Computed values

With DFT-r2SCAN, we obtain for Al₃CuAg (Cm, no. 8) a cell volume per atom of 15.2 Å3/atom.
With PET-OMat-S (machine-learned potential), we obtain for InRhLi₂ (F4̄3m, no. 216) (under 5 GPa) a cell volume per atom of 14.8 Å3/atom.
With DFT-PBE, we obtain for VNbTa₂O₁₀ (Pm, no. 6) (under biaxial strain of -1.6% in the (001) plane) a cell volume per atom of 13.5 Å3/atom.
Calculations on AgNO3 (R3c) with SevenNet-0 (machine-learned potential) yield a cell volume per atom of 13.8 Å3/atom. Experiment gives AgNO3 (Pbca) a volume of 12.97 Å³/atom (diffraction).
With SevenNet-l3i5 (machine-learned potential), we obtain for NiPtTi₂Si₂ (P2₁/m, no. 11) a cell volume per atom of 14.1 Å3/atom.
With DFT-PBEsol, we obtain for NdOBr (Cmme, no. 67) (uniaxial strain ε = +1.5% along [100]) a cell volume per atom of 19.6 Å3/atom. Measurements on unstrained NdOBr (P4/nmm) find a volume of 20.49 Å³/atom (diffraction).
Calculations on zinc blende TiSb with PET-OMAD-S (machine-learned potential) yield a cell volume per atom of 29.4 Å3/atom. Experiment gives TiSb (P63/mmc) a volume of 22.91 Å³/atom (diffraction).
With MACE-MPA-0 (machine-learned potential), we obtain for Sn₂CSi (P3m1, no. 156) (under 4.5 GPa) a cell volume per atom of 20.6 Å3/atom.
Calculations on In4PAs2Sb (Pmm2) (+1.2% biaxial strain in the (001) plane) with DFT-PBEsol yield a cell volume per atom of 29.3 Å3/atom.
Calculations on Ge (Ia3̄, no. 206) (under biaxial strain of -2% in the (111) plane) with PET-OMat-S (machine-learned potential) yield a cell volume per atom of 21.2 Å3/atom. Experiment gives unstrained Ge (Fd-3m) a volume of 22.63 Å³/atom (298 K, diffraction).
With CHGNet 0.3.0 (machine-learned potential), we obtain for perovskite VSrO₃ a cell volume per atom of 11.9 Å3/atom. In experiments on it, the volume is 11.33 Å³/atom (diffraction).
Calculations on rock salt TiN (under biaxial strain of +1.5% in the (110) plane) with MEAM (force field) yield a cell volume per atom of 9.8 Å3/atom. In the lab, unstrained TiN (Fm-3m) shows a volume of 9.49 Å³/atom (diffraction).
With PBE+D3(BJ), we obtain for Mo₃NbS₇Se (P3m1, no. 156) (under 4 GPa) a cell volume per atom of 16.8 Å3/atom.
With DFT-PBE, we obtain for ordered W₀.₂₅Mo₀.₇₅N (P3̄m1, no. 164) a cell volume per atom of 10.1 Å3/atom.
Calculations on SnCu₃Ag₃P (Pmm2, no. 25) with DFT-PBEsol yield a cell volume per atom of 15.2 Å3/atom.
Calculations on VWO₄ (Cmmm, no. 65) (uniaxial strain ε = -0.5% along [010]) with DFT-PBE yield a cell volume per atom of 10.8 Å3/atom.